DFT results

[r2SCAN] C14 Mn₂Sc (remark: doubtful: it includes the strain energy of another functional's geometry): enthalpy of formation = 0.18 eV per atom
[PBE] rutile HfO2 (P42/mnm), +2% biaxial strain in the (001) plane, other dimensions held: total energy per atom referenced to zero strain = 12.93 meV per atom, average in-plane stress (σxx + σyy)/2 (tensile > 0) = 8.125 GPa
[WC] Hg2SSe (P3m1), -1% biaxial strain in the (0001) plane: atomic volume = 27.6 Å^3/atom
[TPSS] hexagonal CrSb (chromium antimonide) (P6₃/mmc), under 7.5 GPa: magnetization M = 1.19 μ_B/atom
[MACE-MPA-0 (machine-learned potential)] VNb2CN2 (P-6m2): bulk modulus B = 286 GPa
[rev-vdW-DF2] tetragonal ordered ZnGe₁.₅Sn₁.₅O₄ (P4mm): enthalpy of formation = -1.25 eV per atom
[GW (G0W0@PBE)] cubic KNaSbNbO₆ (F4̄3m), -1.5% (110) biaxial strain: theoretical Eg (direct) = 4.096 eV
[HSE06@PBE] orthorhombic MgSiN₂, [100] axis strained uniaxially by +2%: theoretical Eg (direct) = 5.673 eV [lab value: MgSiN2 (Pna21): smallest direct gap 6.35 eV (film, optical transmittance)]
[Stillinger-Weber (force field)] wurtzite ZnS, [11̄00] axis strained uniaxially by -3%: atomic volume = 19.6 Å^3/atom [lab value: unstrained ZnS (P63mc): volume 19.81 Å³/atom (diffraction)]
[GFN1-xTB (tight binding)] trigonal ReMo₃S₆Se₂ (P3m1), +1.5% shear deformation between [11̄00] and [112̄0]: theoretical band gap = 0.00 eV
[PBE] orthorhombic RuOS (Pmn2₁) (remark: doubtful): mh* (harmonic average over directions) = 2.334 m_0
[SevenNet-l3i5 (machine-learned potential)] orthorhombic ordered Ta₀.₅Nb₀.₅O₂ (Cmmm), under 3 GPa: atomic volume = 12.0 Å^3/atom